Task: estimate the r²SCAN result for CaCu6Ga12 [R-3m].
Answer: ΔE_f -0.07 eV/atom

Task: estimate the r²SCAN result for ZrCo2Ga5 [I4/mmm].
Answer: lightness (L*) 76, a* -1, color parameter b* 2 and C* 2

Task: estimate the r²SCAN result for Sc2MnCo2 [Immm].
Answer: volume-specific absorption cross-section σ_abs/V of a small sphere in H₂O (400–700 nm) 13 μm²/μm³ and volume-specific absorption cross-section σ_abs/V of a small sphere in H₂O (700–1350 nm) 4.9 μm²/μm³

Task: estimate the r²SCAN result for AlZrSbO6 [P42nm].
Answer: shear modulus μ 114 GPa, modulus of elasticity 291 GPa, Poisson ratio (ν) 0.28, theoretical density 5.59 g/cm3, bulk modulus B 213 GPa and universal elastic anisotropy (A_U) 1.0

Task: estimate the r²SCAN result for CsAg2Br3 [Cmcm].
Answer: r2SCAN band gap without spin-orbit coupling 2.58 eV

Q: What does r²SCAN give for Ni5Rh2Cu [I4/mmm]?
A: The atomic volume is 11.6 Å3/atom.

Task: estimate the r²SCAN result for ZrCuZn2 [Cmcm].
Answer: Cu NQCC (absolute value) 4.73 MHz, highest NQR transition frequency for Cu 2.69 MHz, principal EFG component V_zz at the Zn site 2.54 ×10²¹ V/m², EFG asymmetry (Zn) 0.29, Zn NQCC (absolute value) 7.50 MHz and highest NQR transition frequency for Zn 2.21 MHz

Q: What does HSE06 give for Rb2AuPuO6 [I4/mmm]?
A: The calculated direct gap E_g^dir is 1.87 eV.

Q: What does r²SCAN+rVV10 shifted to the HSE06 gap give for RhSF [P3m1]?
A: The index of refraction at 589 nm for light polarized perpendicular to the c-axis is 3.41 and the refractive index at 589 nm for light polarized along c is 2.39.

Task: estimate the r²SCAN result for ScHf5N5 [C2/m].
Answer: Sc 3d projected DOS at the Fermi level (states/eV per Sc atom) 0.23, Hf 5d projected DOS at the Fermi level (states/eV per Hf atom) 0.56 and N 2p projected DOS at the Fermi level (states/eV per N atom) 0.086

Q: What does r²SCAN give for Ba2AgO2Cl2 [I4/mmm]?
A: The interband part of Im ε(ω) at a photon energy of 3 eV is 0.34 and the interband part of Im ε(ω) at a photon energy of 5 eV is 0.55.

Q: What does r²SCAN+U give for Ce3PuO8 [Cmmm]?
A: The average Bader charge of Ce is 2.42 e, the average Bader charge of Pu is 2.52 e and the average Bader charge of O is -1.22 e.

Task: estimate the r²SCAN result for Y3Mg3Pt2Cu [P-62m].
Answer: optical reflectivity R at 450 nm 53 %, optical reflectivity R at 550 nm 62 %, optical reflectivity R at 633 nm 61 % and optical reflectivity R at 650 nm 61 %

Q: What does HSE06 give for AuInTe2 [P-1]?
A: The calculated E_gap is 0.74 eV.

Q: What does HSE06 give for BaCaSn [P-62m]?
A: The calculated E_gap with SO coupling is 0.00 eV.

Task: estimate the r²SCAN result for Mg3Rh2Si [Fd-3m].
Answer: mean Mg Bader volume 6.8 Å^3, mean Rh Bader volume 30.7 Å^3 and mean Si Bader volume 14.6 Å^3

Task: estimate the r²SCAN+rVV10 result for AuF2 [Immm].
Answer: ΔE to next VB (same spin) 0.60 eV

Q: What does r²SCAN give for Ta3As [I-4]?
A: The average Bader charge of Ta is 0.53 e and the average Bader charge of As is -1.58 e.

Task: estimate the r²SCAN result for Ga [Cmcm].
Answer: optical reflectivity R at 450 nm 85 %, optical reflectivity R at 550 nm 83 %, optical reflectivity R at 633 nm 80 % and optical reflectivity R at 650 nm 79 %

Q: What does r²SCAN give for BaTiPdAs2 [I-4m2]?
A: The average Bader charge of Ba is 1.36 e, the average Bader charge of Ti is 1.48 e, the average Bader charge of Pd is -0.53 e and the average Bader charge of As is -1.15 e.

Task: estimate the r²SCAN result for SmZnGa [P63/mmc] (remark: metallic, and in good metals electrons carry most of the heat).
Answer: K/G 1.30, P-wave velocity V_P 4.56 km s⁻¹, shear-wave speed c_s 2.81 km s⁻¹, average elastic wave velocity v_m 3.10 km s⁻¹, Debye temperature 334 K and minimum lattice thermal conductivity 0.74 W m-1 K-1

As measured, Bi2Te3 (R-3m) has a hole mass of 0.21 m_e (300 K).
Q: What does HSE06 with spin–orbit coupling give for Bi2Te3 [R3m]?
A: The hole effective mass along the heaviest direction is 1.1 m0, the m_h* (DOS) is 1.6 m0 and the effective DOS N_v (T = 300 K) is 5.2e+19 cm^-3.

Q: What does r²SCAN give for YGa [Cmcm]?
A: The Y 4d projected DOS at the Fermi level (states/eV per Y atom) is 0.77, the Ga 4s projected DOS at the Fermi level (states/eV per Ga atom) is 0.006 and the Ga 4p projected DOS at the Fermi level (states/eV per Ga atom) is 0.25.

Task: estimate the r²SCAN result for ScNbRu2 [P4/mmm].
Answer: interband part of Im ε(ω) at a photon energy of 3 eV 27 and interband part of Im ε(ω) at a photon energy of 5 eV 15

In experiments on Nb3Te4 (P63/m), the bulk modulus is 70 GPa (synchrotron powder X-ray diffraction in a diamond anvil cell).
Task: estimate the r²SCAN result for Nb3Te4 [C2/m].
Answer: bulk modulus B_0 69 GPa

Task: estimate the r²SCAN result for ordered CoSb0.5As0.5 [Pmmn].
Answer: bulk modulus B_0 126 GPa

Task: estimate the r²SCAN+rVV10 result for C16H12N6O6 [P21/c].
Answer: average Bader charge of C 0.66 e, average Bader charge of H 0.39 e, average Bader charge of O -1.22 e and average Bader charge of N -1.32 e

Task: estimate the r²SCAN result for MgCo2In5 [P42/m].
Answer: bare plasma frequency ω_pl 2.03 eV, root mean square (RMS) electron velocity on the Fermi surface 5.32 ×10⁵ m/s, ρ_0λ product 68.3 ×10⁻¹⁶ Ω m², plasma frequency along the direction where it is lowest 1.88 eV, maximum plasma energy ħω_p 2.28 eV and best-axis ρλ 50.8 ×10⁻¹⁶ Ω m²

Task: estimate the r²SCAN result for Ba5Hf2N6 [P-1].
Answer: band-gap shift per unit pressure 62.2 meV/GPa, calculated hydrostatic deformation potential of the gap (dE_g/dlnV) -3.85 eV, calculated direct-gap volume deformation potential a_V -3.89 eV and bulk modulus B 61.8 GPa

Task: estimate the r²SCAN result for ordered Hf0.5Zr0.5V2 [F222].
Answer: logarithmic volume derivative of the magnetic moment 3.50 and bulk modulus B 112 GPa

Task: estimate the r²SCAN result for Hf2CuGe4 [Cmcm].
Answer: lightness (L*) 80, a* 0.00, color parameter b* 6 and C* 6

Q: What does r²SCAN give for Au2InSb [R-3m]?
A: The mean Au Bader volume is 25.1 Å^3, the mean In Bader volume is 19.0 Å^3 and the mean Sb Bader volume is 22.5 Å^3.